- WCr<sub>2</sub> (Fd-3m, no. 227): HSE06 (remark: without LO-TO splitting) maximum zone-center phonon frequency (no LO-TO splitting) 426 cm^-1
- PbCdSnTe<sub>3</sub> (P3m1, no. 156): PET-OMAD-S (machine-learned potential) (remark: without LO-TO splitting) maximum zone-center phonon frequency (no LO-TO splitting) 134 cm^-1
- MgScIrPt (F-43m, no. 216): r2SCAN (remark: without LO-TO splitting) maximum zone-center phonon frequency (no LO-TO splitting) 308 cm^-1
- Si2Se (Cmcm), at 2 GPa: r2SCAN+rVV10 (remark: without LO-TO splitting) maximum zone-center phonon frequency (no LO-TO splitting) 540 cm^-1
- Sr<sub>2</sub>Ir<sub>2</sub>AlSi (P4mm, no. 99), -4.5% biaxial strain in the (001) plane, other dimensions held: r2SCAN (remark: without LO-TO splitting) maximum zone-center phonon frequency (no LO-TO splitting) 401 cm^-1
- Pb4HgSe3Te2 (R3m): GFN1-xTB (tight binding) (remark: without LO-TO splitting) maximum zone-center phonon frequency (no LO-TO splitting) 194 cm^-1
- ordered Rb<sub>0.5</sub>K<sub>1.5</sub>NaAs (P3m1, no. 156): LC-ωPBE (remark: without LO-TO splitting) maximum zone-center phonon frequency (no LO-TO splitting) 167 cm^-1
- wurtzite boron monophosphide, +1.5% biaxial strain in the (11-20) plane: LDA (remark: without LO-TO splitting) maximum zone-center phonon frequency (no LO-TO splitting) 803 cm^-1 [measured: unstrained BP (zinc blende, F-43m): highest zone-centre phonon = 794 cm⁻¹ (300 K, Raman scattering)]
- rock-salt InAs (Fm-3m), -2% biaxial strain in the (001) plane: HSE06 (remark: without LO-TO splitting) maximum zone-center phonon frequency (no LO-TO splitting) 143 cm^-1 [measured: unstrained InAs (zinc blende, F-43m): highest zone-centre phonon = 218.7 cm⁻¹ (300 K, micro-Raman backscattering)]
- CuC<sub>4</sub>N<sub>2</sub>H<sub>4</sub>Cl<sub>2</sub> (C2/m, no. 12), at 6 GPa: r2SCAN+D3(BJ) (remark: without LO-TO splitting) maximum zone-center phonon frequency (no LO-TO splitting) 3275 cm^-1
- CdI2-type nickel(IV) oxide: MACE-MPA-0+D3(BJ) (machine-learned potential) (remark: doubtful: it relaxed to a cell whose proportions differ from the given one's by over 8%; without LO-TO splitting) maximum zone-center phonon frequency (no LO-TO splitting) 611 cm^-1
- HfTi2AlB (P4/mmm): HSE06 (remark: without LO-TO splitting) maximum zone-center phonon frequency (no LO-TO splitting) 718 cm^-1
- TiAg (Pmma), -2.4% biaxial strain in the (010) plane: PBEsol (remark: without LO-TO splitting) maximum zone-center phonon frequency (no LO-TO splitting) 228 cm^-1
- ZnSeF (C2): HSE06 (remark: without LO-TO splitting) maximum zone-center phonon frequency (no LO-TO splitting) 497 cm^-1
- CuPd<sub>2</sub>In (Fm-3m, no. 225): optB88-vdW (remark: without LO-TO splitting) maximum zone-center phonon frequency (no LO-TO splitting) 183 cm^-1
- NiAgTe (P4/nmm, no. 129): PBEsol (remark: without LO-TO splitting) maximum zone-center phonon frequency (no LO-TO splitting) 188 cm^-1
- hydrogen chloride (P6<sub>3</sub>mc, no. 186): r2SCAN (remark: without LO-TO splitting) maximum zone-center phonon frequency (no LO-TO splitting) 2889 cm^-1 [measured: HCl (Cmc21): highest zone-centre phonon = 2748 cm⁻¹ (77 K, vibrational spectroscopy)]
- Nb5Fe (P4/mmm), +1.6% biaxial strain in the (001) plane, other dimensions held: r2SCAN (remark: without LO-TO splitting) maximum zone-center phonon frequency (no LO-TO splitting) 226 cm^-1
- Ca<sub>2</sub>PtO<sub>4</sub> (Pbam, no. 55): MACE-MPA-0 (machine-learned potential) (remark: without LO-TO splitting) maximum zone-center phonon frequency (no LO-TO splitting) 524 cm^-1
- TiSi2-type titanium digermanide, -1.5% uniaxial strain along [001]: HSE03 (remark: without LO-TO splitting) maximum zone-center phonon frequency (no LO-TO splitting) 335 cm^-1
- ordered Ga<sub>0.25</sub>Al<sub>0.75</sub>As<sub>0.25</sub>Sb<sub>0.75</sub> (Amm2, no. 38): r2SCAN (remark: without LO-TO splitting) maximum zone-center phonon frequency (no LO-TO splitting) 353 cm^-1
- AlAuLaSi2 (I4mm, tetragonal): PET-OMat-S (machine-learned potential) (remark: without LO-TO splitting) maximum zone-center phonon frequency (no LO-TO splitting) 350 cm^-1
- ordered Sc<sub>0.25</sub>Ga<sub>0.25</sub>Al<sub>0.5</sub>N (Pmm2, no. 25): PET-OMat-S (machine-learned potential) (remark: without LO-TO splitting) maximum zone-center phonon frequency (no LO-TO splitting) 684 cm^-1
- Ta<sub>2</sub>Pt (I4/mcm, no. 140): PBEsol (remark: without LO-TO splitting) maximum zone-center phonon frequency (no LO-TO splitting) 281 cm^-1
- Tl<sub>2</sub>SnTe (I-42d, no. 122), on the lattice of In2SnTe: SevenNet-0 (machine-learned potential) (remark: without LO-TO splitting) maximum zone-center phonon frequency (no LO-TO splitting) 144 cm^-1
- InAl3Sb2As2 (R3m), on the lattice of InGa3Sb2As2: PBEsol (remark: without LO-TO splitting) maximum zone-center phonon frequency (no LO-TO splitting) 365 cm^-1
- B<sub>2</sub>NP (P-4m2, no. 115), at 4 GPa: r2SCAN (remark: without LO-TO splitting) maximum zone-center phonon frequency (no LO-TO splitting) 935 cm^-1
- TlGa<sub>3</sub>Al<sub>2</sub>N<sub>6</sub> (P3m1, no. 156): PBEsol (remark: without LO-TO splitting) maximum zone-center phonon frequency (no LO-TO splitting) 793 cm^-1
- Sc<sub>3</sub>IrRh<sub>2</sub>Ga<sub>3</sub> (P-62m, no. 189): PBEsol (remark: without LO-TO splitting) maximum zone-center phonon frequency (no LO-TO splitting) 267 cm^-1
- CuTi<sub>2</sub>As<sub>3</sub> (P-4m2, no. 115): PBEsol (remark: without LO-TO splitting) maximum zone-center phonon frequency (no LO-TO splitting) 296 cm^-1
- Al1 As1 Bi3 Ga3 (Pm), cell parameters taken from Ga3AlSb3As: MACE-MPA-0 (machine-learned potential) (remark: without LO-TO splitting) maximum zone-center phonon frequency (no LO-TO splitting) 334 cm^-1
- AgHg<sub>2</sub>BTe<sub>4</sub> (I-4, no. 82): PBEsol (remark: without LO-TO splitting) maximum zone-center phonon frequency (no LO-TO splitting) 497 cm^-1